Simulation summary

| formula | symmetry | case | theory | V/N [A^3/atom] | measured |
|---|---|---|---|---|---|
| Pt₃Se | Cmcm, #63 | under 4 GPa pressure | PET-OMAD-S (machine-learned potential) | 15.8 | - |
| BaGe₂As₂ | P4₂mc, #105 | - | DFT (r2SCAN) | 26.9 | volume = 26.26 Å³/atom (diffraction) |
| MoMnCl₅ | C2/c, #15 | - | DFT (r2SCAN) | 26.8 | - |
| NaSnPO₅ | C2/c, #15 | - | DFT (r2SCAN) | 12.0 | - |